How well do first-principles methods describe NdGa3(BO3)4 (R32)?

### Volume
| source | value | notes |
|---|---|---|
| r²SCAN | 9.79 Å³/atom | calculated |
| r2SCAN+rVV10 | 9.72 Å³/atom | calculated |
| HSE06 | 9.8 Å³/atom | calculated |
| expt. | 9.77 Å³/atom | diffraction |

### Highest zone-center phonon (calculated without LO-TO splitting)
| source | value | notes |
|---|---|---|
| r²SCAN | 1341 cm⁻¹ | calculated |
| expt. | 1333 cm⁻¹ | powder, IR absorption in KBr |